Computed values

| formula | space group | method | remark | result | experiment |
|---|---|---|---|---|---|
| orthorhombic CdTe3Zn2 | Cmc2_1 | Stillinger-Weber (force field) | - | Voigt–Reuss–Hill shear modulus 20.19 GPa; Young's modulus (Voigt–Reuss–Hill average) 53.20 GPa; isotropic Poisson ratio (VRH) 0.318; longitudinal sound speed in the polycrystalline material 3.626 km s⁻¹; shear sound speed (polycrystalline) 1.874 km s⁻¹; ΘD (elastic) 200.7 K | - |
| tetragonal Ba2O6PbZr | P4/mmm | PBEsol | - | Voigt–Reuss–Hill shear modulus 81.90 GPa; Young's modulus (Voigt–Reuss–Hill average) 206.0 GPa; C11 276.1 GPa; C12 74.32 GPa; C13 75.27 GPa | - |
| orthorhombic OsSeSn | Pmn2_1 | vdW-DF-cx | - | Voigt–Reuss–Hill shear modulus 83.48 GPa; Young's modulus (Voigt–Reuss–Hill average) 205.9 GPa; isotropic Poisson ratio (VRH) 0.233; longitudinal sound speed in the polycrystalline material 4.740 km s⁻¹; shear sound speed (polycrystalline) 2.796 km s⁻¹ | - |
| trigonal CoGe2MnRu2 | P3m1 | SevenNet-l3i5 (machine-learned potential) | - | Voigt–Reuss–Hill shear modulus 35.88 GPa; Young's modulus (Voigt–Reuss–Hill average) 101.5 GPa; C11 277.0 GPa; C12 202.7 GPa; C13 149.1 GPa; C33 251.7 GPa | - |
| tetragonal Al2Pt8Te | P4/mmm | SevenNet-0 (machine-learned potential) | - | Voigt–Reuss–Hill shear modulus 22.59 GPa; Young's modulus (Voigt–Reuss–Hill average) 64.49 GPa; C11 208.2 GPa; C12 144.7 GPa; C13 119.8 GPa; C33 168.8 GPa | - |
| Hf2V2WMo | C2/m | SevenNet-0 (machine-learned potential) | - | Voigt–Reuss–Hill shear modulus 25.78 GPa; Young's modulus (Voigt–Reuss–Hill average) 73.70 GPa | - |
| orthorhombic CMnO2Sr | Pmmm | PET-OMat-S (machine-learned potential) | - | Voigt–Reuss–Hill shear modulus 55.17 GPa; Young's modulus (Voigt–Reuss–Hill average) 142.7 GPa; isotropic Poisson ratio (VRH) 0.293; longitudinal sound speed in the polycrystalline material 6.189 km s⁻¹; shear sound speed (polycrystalline) 3.346 km s⁻¹; ΘD (elastic) 478.1 K | - |
| tetragonal Hf2LaNaO6 | P4/mmm | SevenNet-0 (machine-learned potential) | - | Voigt–Reuss–Hill shear modulus 79.41 GPa; Young's modulus (Voigt–Reuss–Hill average) 206.2 GPa; C11 310.1 GPa; C12 75.20 GPa; C13 109.0 GPa; C33 335.7 GPa | - |
| cubic CaIn2Li | F-43m | PET-MAD-S 1.6 (machine-learned potential) | - | Voigt–Reuss–Hill shear modulus 4.66 GPa; Young's modulus (Voigt–Reuss–Hill average) 13.42 GPa; C11 39.59 GPa; C12 36.34 GPa; C44 9.11 GPa; isotropic Poisson ratio (VRH) 0.440 | - |
| tetragonal NbP | I4_1md | r2SCAN | doubtful | Voigt–Reuss–Hill shear modulus 110.3 GPa; Young's modulus (Voigt–Reuss–Hill average) 278.6 GPa; C11 334.6 GPa; C12 167.0 GPa; C13 117.7 GPa; C33 299.1 GPa | C11 = 350 GPa (tetragonal non-centrosymmetric, single crystal, 77 K, ultrasound pulse-echo), C33 = 270 GPa (tetragonal non-centrosymmetric, single crystal, 77 K, ultrasound pulse-echo) |
| orthorhombic Cd2HgS3 | Imm2 | SevenNet-0 (machine-learned potential) | - | Voigt–Reuss–Hill shear modulus 9.88 GPa; Young's modulus (Voigt–Reuss–Hill average) 27.77 GPa; isotropic Poisson ratio (VRH) 0.406; longitudinal sound speed in the polycrystalline material 3.388 km s⁻¹; shear sound speed (polycrystalline) 1.348 km s⁻¹; ΘD (elastic) 152.4 K | - |
| tetragonal Al2O6SrZr | P4/mmm | SevenNet-l3i5 (machine-learned potential) | - | Voigt–Reuss–Hill shear modulus 112.5 GPa; Young's modulus (Voigt–Reuss–Hill average) 281.5 GPa; C11 300.4 GPa; C12 142.2 GPa; C13 114.0 GPa; C33 353.3 GPa | - |